Computed values

Crystal  Space group  Functional  Remark  Result  measured
nickelphosphide (trinickel phosphide)  -  r2SCAN+D3  -  Ni spin moment 0.00 μ_B  -
zinc-blende CdSe  F-43m  revPBE+D3  -  G_iso 12.2 GPa; E (polycrystalline average) 34.0 GPa; Poisson's ratio of a randomly oriented polycrystal 0.388; C11 59.3 GPa; C12 46.5 GPa; C13 46.5 GPa  CdSe (F-43m): Young's modulus 53 GPa (film, on GaSb (211)B substrate, nanoindentation); CdSe (P63mc): shear modulus 15 GPa (polycrystal, 298 K), Poisson's ratio 0.37
reedmergnerite (NaSi3BO8)  -  PBEsol, at 300 K with vibrations, on the crystal relaxed again in that  -  atomic volume 12 A^3/atom  volume 11.33 Å³/atom (diffraction)
Ce3Al  P63/mmc  revPBE+D3  -  lattice parameter a 6.572 Å; c 5.019 Å  a = 7.04 Å (Ni3Sn type, low-temperature form)
CDP  P21/m  r2SCAN+D3  -  atomic volume 14 A^3/atom  volume 14.67 Å³/atom (diffraction)
olivine-type lithium nickel phosphate  -  PBE0  in its own antiferromagnetic order  magnetic moment 0.0 μB per atom  -
GdScS3  Pnma  vdW-DF-cx  -  Gd spin moment 6.89 μ_B  -
Sr2CuO2Cl2  I4/mmm  BLYP  -  lattice parameter a 4.013 Å; c 17.394 Å  a = 3.97 Å
pyrite iron disulphide  -  revTPSS  -  compression modulus 161 GPa  bulk modulus 147.9 GPa (pyrite, single crystal, 298 K, derived from single-crystal elastic constants)
orthorhombic silicon diselenide  Ibam  DFT-PBE  -  atomic volume 37 A^3/atom  volume 28.25 Å³/atom (diffraction)
dicopper tin trisulfide  Cc  optB88-vdW  -  calculated E_g 0.0 eV  -
thulium sesquisulfide  Ia-3  r2SCANh  -  atomic volume 24 A^3/atom  volume 24.35 Å³/atom (diffraction)
A15 niobium stannide  Pm-3n  r2SCAN+D3  -  magnetic moment 0.1 μB per atom  -
spinel mercury chromium selenide  -  PBE+U  -  lattice parameter a 10.983 Å  a = 10.725 Å (spinel)
euclase (BeAlSiO4(OH))  -  DFT-PBEsol  -  G_iso 92.2 GPa; E (polycrystalline average) 229 GPa; Poisson's ratio of a randomly oriented polycrystal 0.241; C11 272 GPa; C12 83.3 GPa; C13 98.8 GPa  -
dwornikite (NiSO4·H2O)  -  RPBE  in its own antiferromagnetic order  magnetic moment 0.0 μB per atom  -